crystal & space group & system & observed & functional & result \\
\hline
Sr2Lu2Cu2Se3S3 & Cm & +3% uniaxial strain along [010] & - & DFT (PBEsol) & E_strain 6.836 meV per atom; applied uniaxial stress (σ > 0 for tension) 3.356 GPa \\
NbTi2Ru3 & P4/mmm, No. 123 & - & - & hybrid DFT (HSE06) & incompressibility 250 GPa \\
Al3B2As5 & Imm2, No. 44 & - & - & DFT (r2SCAN) & hole eff. mass (directional harmonic avg.) 0.228 mₑ \\
Pb2ZrTaO6 & R3m, No. 160 & - & - & r²SCAN-L & V/N 14 Å^3/atom \\
CuGa7 & Fm-3m, No. 225 & - & - & DFT (r2SCAN) & electronic DOS in a window of about ±0.2 eV centered on the Fermi energy 0.300 states/eV per atom \\
CuAu-ordered In0.5Ga0.5P & - & uniaxial [001] strain of +0.5% & unstrained In0.5Ga0.5P (alloy, F-43m): band gap = 1.9 eV (295 K) & hybrid DFT (HSE06) & theoretical minimum direct band gap 1.784 eV \\
AgCuAl2Se4 & I-4, No. 82 & - & - & DFT (r2SCAN) & m_e* 0.16 mₑ \\
CsRb2I3 & P-3m1, No. 164 & - & - & DFT-LDA & V/N 47 Å^3/atom \\
W2Ni & I4/mcm, No. 140 & - & - & DFT (PBEsol) & electronic DOS in a window of about ±0.4 eV centered on the Fermi energy 0.918 states/eV per atom \\
Ni2AuSn & Fm-3m, No. 225 & - & - & PBEsol+DMFT & largest long-lived d-shell local moment in the paramagnetic state 0.055 Bohr magnetons; largest instantaneous d-shell magnetic moment 0.946 Bohr magnetons; mass enhancement m*/m 1.342 \\
RbYS2 & R-3m, No. 166 & - & volume = 26.95 Å³/atom (302 K, diffraction) & DFT-LDA & V/N 26 Å^3/atom \\
RbSbO2 & C2/c, No. 15 & - & - & DFT (PBEsol) & low-frequency dielectric constant 10 \\